DFT results

PET-OMAD-S (machine-learned potential) run on RbAs (P212121), at 3 GPa finished: volume = 30 Å³/atom; vs expt.: RbAs (P212121) at ambient pressure: volume 34.27 Å³/atom (diffraction)
MACE-MPA-0+D3(BJ) (machine-learned potential) run on trigonal InGaSeTe (#164) finished: volume = 30 Å³/atom
DFT-PBEsol run on trigonal InAlAsSb (#156) finished: volume = 28 Å³/atom
PW91 run on orthorhombic WAsBi (#31) finished: volume = 23 Å³/atom
vdW-DF-C09 run on Ba2BiSbO6 (R-3) finished: volume = 16 Å³/atom; vs expt.: volume 15.66 Å³/atom (diffraction)
DFT-PBE run on rhombohedral ordered InP0.6As0.4 (#160) finished: volume = 28 Å³/atom
DFT-PBE run on orthorhombic NbCoSi (#62) finished: volume = 13 Å³/atom
DFT (LDA) run on Cu2Al3 (P-3m1), -0.8% biaxial strain in the (0001) plane finished: volume = 14 Å³/atom
DFT-PBEsol run on monoclinic CdMnSe2 (#12), -0.5% (010) biaxial strain finished: volume = 21 Å³/atom
AM05 run on bcc W finished: volume = 16 Å³/atom; vs expt.: volume 15.85 Å³/atom (298 K, diffraction)
MACE-MPA-0 (machine-learned potential) run on MgZn4O5 (I-4) finished: volume = 12 Å³/atom
MACE-MPA-0 (machine-learned potential) run on tetragonal Ni5Pd3 (#139), -0.5% (001) biaxial strain finished: volume = 13 Å³/atom